{"formula": "Ti5MoSi4", "sg": "P4/m, tetragonal", "xc": "PET-OMat-S (machine-learned potential)", "energy of formation [eV/atom]": -0.75}
{"formula": "NiAs-type TiSe", "case": "(11-20) surface, 5.0 Å thick", "xc": "HSE06", "density of states within about 0.2 eV of the Fermi level [states/eV per atom]": 0.327}
{"formula": "Ba4N2HBr", "sg": "R-3m, rhombohedral", "case": "(11-20) surface, 10.0 Å thick", "xc": "TM", "ionization energy [eV]": 2.25}
{"formula": "Be3ZnO4", "sg": "I-42m, tetragonal", "case": "(100) surface, 4.0 Å thick", "xc": "HSE06", "remark": "doubtful: the cells may differ in a second way, such as a distortion that only some of them made, so their differences needn't come from the stated change", "calculated smallest direct gap [eV]": 2.274}
{"formula": "ScPt2Si", "sg": "Cmcm, orthorhombic", "case": "(010) surface, 14.6 Å thick", "xc": "r2SCAN-L", "remark": "doubtful: it includes the strain energy of another functional's geometry", "surface energy [J/m2]": 1.84}
{"formula": "Nb2WTiO8", "sg": "Cmmm, orthorhombic", "case": "(010) surface, 10.3 Å thick", "xc": "N12", "work function [eV]": 4.09}
{"formula": "Mg3Rh2Zn4", "sg": "C2/m, monoclinic", "case": "(100) surface, 8.3 Å thick", "xc": "HSE06", "work function [eV]": 3.70}
{"formula": "Ta3Mo4", "sg": "R-3m, rhombohedral", "xc": "HSE06", "calculated band gap [eV]": 0.00}
{"formula": "ordered CdSe0.5S0.5", "sg": "P-4m2, tetragonal", "measured": "CdSe0.5S0.5 (alloy, P63mc): refractive index = 2.35 (film, transmission)", "xc": "PBEsol", "remark": "doubtful", "mean electronic relative permittivity": 8.139, "long-wavelength refractive index (mean over directions)": 2.853}
{"formula": "Cu2SnTe3", "sg": "Imm2, orthorhombic", "case": "Cu-site Hg, 1/10 substitution", "xc": "r²SCAN", "density of states within about 0.4 eV of the Fermi level [states/eV per atom]": 0.291}
{"formula": "ordered Mg0.4Zn0.6S0.8Te0.2", "sg": "R3m, rhombohedral", "case": "(11-20) surface, 3.9 Å thick", "xc": "r2SCAN+rVV10", "ionization energy [eV]": 6.20}
{"formula": "Sr6ZnBi2", "sg": "P-62m", "case": "(10-10) surface, 7.6 Å film", "xc": "BEEF-vdW", "remark": "doubtful: it includes the strain energy of another functional's geometry", "surface energy [J/m2]": 0.42}
{"formula": "ZrNi2Si2", "sg": "I4/mmm, tetragonal", "case": "Zr-site Cr, 1/5 substitution", "xc": "HSE06", "substitution energy [eV]": 3.03}
{"formula": "Fe2Al", "sg": "I4_1/amd, tetragonal", "xc": "PBEsol+DMFT", "largest lasting moment of a d shell in the paramagnet [μB]": 1.636, "largest instantaneous moment of a d shell [μB]": 2.239}
{"formula": "CaAgGe2", "sg": "P2_1/m, monoclinic", "case": "(010) surface, 8.5 Å thick", "xc": "r²SCAN", "surface energy [J/m2]": 0.80}
{"formula": "InAl2NP2", "sg": "I-4m2, tetragonal", "xc": "r2SCAN+SOC", "energy of formation [eV/atom]": -0.59}
{"formula": "Nb3Ag2", "sg": "I4/mmm, tetragonal", "case": "(110) surface, 4.7 Å thick", "xc": "r²SCAN", "surface energy [J/m2]": 1.69}
{"formula": "ordered Cd1.5Zn0.5SnO4", "sg": "Imm2, orthorhombic", "xc": "r2SCAN+D3(BJ)", "calculated widest gap near the Fermi level [eV]": 0.999, "calculated gap between filled and empty levels [eV]": 0.999}
{"formula": "BaNi2Sn2O7", "sg": "I4/mmm, tetragonal", "case": "neutral O-site vacancy (6-fold site), periodic cell with 24 atoms", "xc": "PBEsol+DMFT", "remark": "not the ground state", "largest lasting moment of a d shell in the paramagnet [μB]": 1.890, "largest instantaneous moment of a d shell [μB]": 1.919}
{"formula": "LaIrSb", "sg": "P-62m, hexagonal", "case": "(10-10) surface, 6.5 Å thick", "xc": "r²SCAN", "density of states within about 0.2 eV of the Fermi level [states/eV per atom]": 0.685}
{"formula": "Hf2GaN", "sg": "P6_3/mmc, hexagonal", "case": "(10-10) surface, 13.8 Å thick", "xc": "r2SCAN+SOC", "work function [eV]": 4.00}
{"formula": "Sr2FeO3", "sg": "Immm, orthorhombic", "case": "(010) surface, 7.6 Å thick", "xc": "HISS", "net moment [μB/atom]": 0.67}
{"formula": "RbSbTe2", "sg": "R3m", "case": "(11-20) surface, 4.4 Å film", "xc": "HISS", "calculated band gap [eV]": 2.45}
{"formula": "RuIr6Ga", "sg": "P4/mmm, tetragonal", "xc": "HSE12s", "density of states within about 0.4 eV of the Fermi level [states/eV per atom]": 0.439}
{"formula": "Ti3W3Al2", "sg": "R32", "xc": "BEEF-vdW", "density of states within about 0.2 eV of the Fermi level [states/eV per atom]": 1.126}
{"formula": "triclinic CaGe2O5", "case": "Ge-site Mn (site 3 of 3), 1/8 substitution", "xc": "r2SCAN+rVV10", "remark": "doubtful: it includes the strain energy of another functional's geometry", "substitution energy [eV]": 0.79}
{"formula": "BSiPN4", "sg": "R3, rhombohedral", "case": "neutral Si on the P site, periodic cell with 49 atoms", "xc": "r²SCAN", "mean outward shift of the defect site's first shell of neighbours [Å]": 0.070, "largest shift of a host atom [Å]": 0.118}
{"formula": "TaV2N", "sg": "C2/m", "case": "(001) surface, 11.2 Å film", "xc": "PBEsol", "net moment [μB/atom]": 0.18}
{"formula": "TaNb2Mo3", "sg": "Pmma", "case": "neutral Ta-on-Mo antisite (site 2 of 3), 24-atom cell", "xc": "optB88-vdW", "density of states within about 0.4 eV of the Fermi level [states/eV per atom]": 0.779}
{"formula": "ScNiZn4", "sg": "Pmma, orthorhombic", "case": "Sc-site Ta, 1/4 substitution", "xc": "r²SCAN", "lattice constant a [Å]": 6.685, "lattice constant b [Å]": 4.020, "lattice constant c [Å]": 6.545, "mean distance from the doped site to its nearest neighbour [Å]": 2.404, "change in volume per atom [%]": -2.280}
{"formula": "V4Mo", "case": "(0001)-oriented film, approx. thickness: 9 Å, orientation: {111} (parent cubic basis)", "xc": "HSEsol", "calculated band gap [eV]": 0.00}
{"formula": "K2TiRuO6", "sg": "Fm-3m, cubic", "case": "neutral K-site vacancy, periodic cell with 40 atoms", "xc": "HSE06", "density of states within about 0.4 eV of the Fermi level [states/eV per atom]": 0.349}